| formula | symmetry | case | functional | theoretical energy gap [eV] | experiment |
|---|---|---|---|---|---|
| AlAsS₂Se₂ | #81 | -1% axial strain in the [110] direction | HSE06@PBE | 2.0 | - |
| InSc₃N₄ | #65 | - | PW91 | 0.8 | - |
| ZnCdSeTe | #156 | under uniaxial strain of +1.6% in the [112̄0] direction, other dimensions fixed | DFT (LDA) | 0.4 | - |
| rock-salt LaSb | - | -2% equibiaxial strain in (001) | rSCAN | 0.0 | unstrained LaSb (NaCl type, Fm-3m): band gap = 0 eV (a metal, no gap) |
| SiGe | P-3m1 | - | DFT-PBEsol | 0.4 | Si0.5Ge0.5 (alloy, amorphous): optical gap = 1.43 eV (film, hydrogenated a-Si,Ge:H, about 50 at.% Ge, magnetron sputtered, Tauc plot) |
| SiO₂ | #139 | +0.5% equibiaxial strain in (001) | HSE06@PBE | 7.2 | unstrained SiO2 (phase not stated): band gap = 9.0 eV (300 K) |
| B20 OsSi | - | +2% equibiaxial strain in (111) | DFT (r2SCAN) | 0.6 | unstrained OsSi (cubic, P213): band gap = 0.34 eV |
| AlCoCu₂ | #156 | at the lattice parameters of Ir₂CoAl | DFT-PBE | 0.0 | - |
| YGaO3 | R32 | R32 order with 71% unlike pairs | PBE0 | 5.7 | - |
| Al₂Ba | #129 | - | DFT-PBE | 0.0 | - |
| Cu₂NiCo₂ | #160 | -1% equibiaxial strain in (0001) | DFT-PBEsol | 0.0 | - |
| Cs2PtI6 | Fm-3m | +1.6% biaxial strain in the (111) plane | HSE06@PBE | 1.3 | unstrained Cs2PtI6 (Fm-3m): optical gap = 1.3 eV (powder, UV-vis-NIR with integrating sphere) |